DFT results

Sr₄As₂O [I4/mmm, No. 139] by r2SCAN+U ΔSCF, scaled to measurement → estimated E_abs (Ce³⁺, lowest 4f→5d) 2.09 eV
calcite calcium carbonate [R3̄c, No. 167] by r2SCAN+U ΔSCF, scaled to measurement → estimated E_abs (Ce³⁺, lowest 4f→5d) 3.86 eV
BaGa₂Se₄ [Cccm, No. 66] by r2SCAN+U ΔSCF, scaled to measurement → estimated E_abs (Ce³⁺, lowest 4f→5d) 2.93 eV
GdScGe₂O₇ [C2, No. 5] by r2SCAN+U ΔSCF, scaled to measurement → estimated E_abs (Ce³⁺, lowest 4f→5d) 3.53 eV
Sr4Ta2O9 [P-3c1] by PBEsol ΔSCF, scaled to measurement → estimated E_abs (Ce³⁺, lowest 4f→5d) 3.03 eV